Calculated properties

compound  symmetry  system  theory  remark  result  lab value
ZrSSe  P3m1  Bi substituting for Se, 1 in 9  PBE+D3(BJ)  -  a-axis lattice constant 3.669 angstrom; lattice constant c 5.976 angstrom; mean distance between the dopant and its 3 nearest neighbours 3.074 angstrom; relative change in volume per atom 0.541 %  -
Pb3Sn2S4Se  Cm  Bi_Sn (next to 3 S and 3 Se), 1 of 6 replaced  DFT (PBE)  -  calculated energy gap between occupied and unoccupied states 0.000 eV  -
SnSb2Te4  R-3m  sheet, 1 layer  rVV10  -  cleaving energy 0.44 J/m²  -
BaCaTi2O6  P4/mmm  -  vdW-DF-cx  -  calculated Eg 1.81 eV  -
ordered GeS0.5Se0.5  Pmc21  -  HSE06@PBE  -  calculated minimum direct band gap 1.682 eV  GeS0.5Se0.5 (alloy, Pnma): smallest direct gap 1.38 eV (polarised absorption and photoreflectance)
C14 Mg2Y  -  -  DFT (PBE)  -  electronic DOS in a window of about ±0.4 eV centered on the Fermi energy 1.092 states/eV per atom  -
TiMoSi4  F222  Nb_Mo, 1 of 6 replaced  DFT (PBEsol)  -  electronic DOS in a window of about ±0.4 eV centered on the Fermi energy 0.357 states/eV per atom  -
HfZrTiN3  P3m1  Sn substituting for Hf, 1 in 4  DFT-LDA  doubtful: it includes the strain energy of another functional's geometry  substitution energy E_sub 6.69 eV  -
(11-20)-oriented Cr2SbTe surface  P-6m2  6.0 Å thick film  r2SCAN meta-GGA  -  electronic DOS in a window of about ±0.2 eV centered on the Fermi energy 0.399 states/eV per atom; spin polarization near EF 91.05 %; largest local spin magnetic moment μ_spin 3.762 μB  -
θ-TaN  P-6m2  -  r2SCAN meta-GGA  -  a-axis lattice constant 2.940 angstrom; lattice constant c 2.889 angstrom; density 14.97 g/cc; mean nearest-neighbour (NN) spacing 2.229 angstrom; average distance from Ta to its 6 nearest neighbors 2.229 angstrom  a = 2.936, c = 2.886 Å (WC type); TaN (hexagonal, P-62m): density 14.36 g/cm³ (theoretical (X-ray) density)
TiW7  P2/m  V substituting for Ti, 1 in 4  DFT (PBE)  -  substitution energy E_sub 0.04 eV  -
orthorhombic NiGe  Pnma  (100) surface, 5.4 Å film  DFT (PBE)  -  electronic DOS in a window of about ±0.2 eV centered on the Fermi energy 0.557 states/eV per atom  -
(010)-oriented indium monotelluride surface  C2/m  4.4 Å thick film  PBE+D3(BJ)  -  calculated Eg 0.78 eV  bulk InTe (tetragonal TlSe-type, I4/mcm): band gap 0.4 eV (77 K, scanning tunnelling spectroscopy)
Cd2Al5  I4/mmm  (100) surface, 7.4 Å film  DFT (PBEsol)  -  mean nearest-neighbour (NN) spacing 2.807 angstrom; slab thickness between the outermost nuclei 6.245 angstrom; shortest nearest-neighbor distance 2.713 angstrom  -
BeZnO2  I-42d  V_Zn⁰, 32-atom simulation cell, with respect to the elemental phases  DFT-LDA  doubtful: it includes the strain energy of another functional's geometry  ΔEf 5.54 eV  -
BaSrHf2O6  P4/mmm  -  SevenNet-0 (machine-learned potential)  -  volume per atom 14.5 Å³ per atom  -
(10-10)-oriented ordered Sn0.25Ge0.75 surface  P-3m1  H-terminated 10.8 Å slab  DFT (PBEsol)  -  electron affinity 4.01 eV  -
W3Mo2Si10  C2/m  (001) surface, 14.8 Å film  DFT (PBE)  -  vacuum work function 5.06 eV  -
c-silicon  -  O_Si, 1 of 54 replaced  SevenNet-l3i5 (machine-learned potential)  -  substitution energy E_sub -0.02 eV  -
CoCuGa3  P3m1  -  SevenNet-0 (machine-learned potential)  -  volume per atom 14.5 Å³ per atom  -
wurtzite AlAs  P63mc  (10-10) surface, 3.5 Å film  HSE03  -  electron affinity 3.01 eV  AlAs (zincblende, F-43m): electron affinity 3.5 eV (298 K)
(010)-oriented In4NPAs2 surface  Cm  8.3 Å thick film  DFT (PBE)  -  calculated minimum direct band gap 0.789 eV  -
(11-20)-oriented ordered CdS0.5Se0.5 surface  R3m  4.2 Å thick film  HSE06@PBE  -  calculated minimum direct band gap 2.853 eV  -
NiClBr  R3m  2D form, 1 ML  PBE+D3(BJ)  -  formation energy per atom -0.60 eV/atom  -